Q: What does GGA-PBEsol give for NiIrRu2 (P-6m2, No. 187)?
A: The crystallographic density D_x is 14.54 g/cm^3, the mean nearest-neighbour distance is 2.570 Å, the unit-cell edge length a is 2.675 Å, the unit cell dimension c is 8.347 Å and the Ir-site bond length averaged over the 12 nearest neighbours is 2.662 Å.

Q: What does GGA-PBEsol give for K2PtBr4 (potassium tetrabromoplatinate(II)) (P4/mmm, No. 123)?
A: The crystallographic density D_x is 4.242 g/cm^3, the mean nearest-neighbour distance is 2.703 Å, the unit-cell edge length a is 7.314 Å, the unit cell dimension c is 4.339 Å and the Pt-site bond length averaged over the 4 nearest neighbours is 2.433 Å.
Measurements on K2PtBr4 (P4/mmm) find a = 7.35, c = 4.326 Å (cell quoted from ICSD 6063).

Task: estimate the GGA-PBEsol result for Al (aluminum) (Fm-3m, No. 225) (-2% uniaxial strain along [001]).
Answer: crystallographic density D_x 2.795 g/cm^3, mean nearest-neighbour distance 2.818 Å, min. Al–1NN distance 2.818 Å, maximum first-shell bond length around aluminum 2.855 Å and average lateral strain 0.592 %
Measurements on unstrained Al (cubic, Fm-3m) find a density of 2.7 g/cm³ (293 K).

Task: estimate the GGA-PBEsol result for WGeV (I4mm).
Answer: crystallographic density D_x 11.96 g/cm^3, mean nearest-neighbour distance 2.638 Å, unit-cell edge length a 3.210 Å, unit cell dimension c 8.286 Å and V-site bond length averaged over the 10 nearest neighbours 2.672 Å

Q: What does GGA-PBEsol give for Ag2CdS2 (P-3m1, No. 164)?
A: The crystallographic density D_x is 6.813 g/cm^3, the mean nearest-neighbour distance is 2.641 Å, the unit-cell edge length a is 4.034 Å, the unit cell dimension c is 6.784 Å and the Cd-site bond length averaged over the 6 nearest neighbours is 2.742 Å.

Task: estimate the r²SCAN result for diamond cubic Si (Fd-3m).
Answer: crystallographic density D_x 2.318 g/cm^3, mean nearest-neighbour distance 2.356 Å, unit-cell edge length a 5.440 Å and d_min(Si–any atom) 2.356 Å
As measured, Si (Fd-3m) has a density of 2.33 g/cm³ (diamond type) and a = 5.43 Å (298 K).

Q: What does GGA-PBEsol give for Mg2PI (R-3m)?
A: The crystallographic density D_x is 3.704 g/cm^3, the mean nearest-neighbour distance is 2.730 Å, the unit-cell edge length a is 3.975 Å, the unit cell dimension c is 20.30 Å and the Mg-site bond length averaged over the 3 nearest neighbours is 2.579 Å.

Q: What does GGA-PBEsol give for MoNbTa (P3m1, No. 156)?
A: The crystallographic density D_x is 12.23 g/cm^3, the mean nearest-neighbour distance is 2.754 Å, the unit-cell edge length a is 4.504 Å, the unit cell dimension c is 2.857 Å and the Nb-site bond length averaged over the 8 nearest neighbours is 2.794 Å.

Q: What does r²SCAN give for Si4GeC3 (P-43m, No. 215)?
A: The crystallographic density D_x is 3.627 g/cm^3, the mean nearest-neighbour distance is 1.994 Å, the unit-cell edge length a is 4.660 Å, the average distance from C to its 4 nearest neighbors is 1.966 Å and the average distance from Ge to its 4 nearest neighbors is 2.195 Å.

Task: estimate the GGA-PBEsol result for Cu2KSe2 (I4/mmm, No. 139).
Answer: crystallographic density D_x 5.186 g/cm^3, mean nearest-neighbour distance 2.625 Å, unit-cell edge length a 3.878 Å, unit cell dimension c 13.80 Å and K-site bond length averaged over the 8 nearest neighbours 3.379 Å

Q: What does GGA-PBEsol give for SnPb3Se4 (Pm-3m)?
A: The crystallographic density D_x is 7.846 g/cm^3, the mean nearest-neighbour distance is 3.034 Å, the unit-cell edge length a is 6.069 Å, the average distance from Pb to its 6 nearest neighbors is 3.034 Å and the average distance from Sn to its 6 nearest neighbors is 3.034 Å.

Task: estimate the GGA-PBEsol result for TiRh3 (Pm-3m).
Answer: crystallographic density D_x 10.79 g/cm^3, mean nearest-neighbour distance 2.687 Å, unit-cell edge length a 3.800 Å and Ti-site bond length averaged over the 12 nearest neighbours 2.687 Å
Experiment gives it a density of 10.51 g/cm³ and a = 3.822 Å (Cu3Au type).

Q: What does GGA-PBEsol give for AlCuAgTa (P4mm, No. 99)?
A: The crystallographic density D_x is 10.54 g/cm^3, the mean nearest-neighbour distance is 2.632 Å, the unit-cell edge length a is 2.849 Å, the unit cell dimension c is 7.365 Å and the Ta-site bond length averaged over the 12 nearest neighbours is 2.857 Å.

Q: What does r²SCAN give for MoGeSi (Fdd2, No. 43)?
A: The crystallographic density D_x is 7.661 g/cm^3, the mean nearest-neighbour distance is 2.569 Å, the unit-cell edge length a is 4.691 Å, the b lattice parameter is 8.767 Å, the unit cell dimension c is 8.292 Å and the Mo-site bond length averaged over the 10 nearest neighbours is 2.677 Å.

Q: What does r²SCAN give for rock-salt zinc selenide?
A: The crystallographic density D_x is 6.380 g/cm^3, the mean nearest-neighbour distance is 2.658 Å, the unit-cell edge length a is 5.317 Å and the d_min(Zn–any atom) is 2.658 Å.
Measurements on ZnSe (cubic, F-43m) find a density of 5.26 g/cm³.

Task: estimate the r²SCAN result for Ag3Ti (P4/mmm, No. 123).
Answer: crystallographic density D_x 9.021 g/cm^3, mean nearest-neighbour distance 2.851 Å, unit-cell edge length a 2.851 Å, unit cell dimension c 8.413 Å and Ag-site bond length averaged over the 12 nearest neighbours 2.896 Å